First-principles data

Formula  Symmetry  System  measured  Theory  Cell volume per atom [Å3/atom]
rock-salt gallium(III) nitride  Fm-3m  -  GaN (P63mc): volume = 11.52 Å³/atom (diffraction)  WC  9.6
LiYI4  P2/m  -  -  HSE06+D3  38.3
SrPb4Se5  Immm  -  -  PET-MAD-S 1.6 (machine-learned potential)  29.8
rock-salt SnSe  Fm-3m  -  volume = 27.27 Å³/atom (diffraction)  HISS  27.0
Cd4ZnSSe4  R3m  -  -  Stillinger-Weber (force field)  26.0
Lu3ScB8  P6/mmm  +2% (11-20) biaxial strain  -  MACE-MPA-0 (machine-learned potential)  11.2
MgLa2TiO6  R-3  -  MgLa2TiO6 (P21/c): volume = 12.10 Å³/atom (diffraction)  SevenNet-l3i5 (machine-learned potential)  12.4
zinc-blende SiGe  -  -1.2% (110) biaxial strain  -  MS2  21.0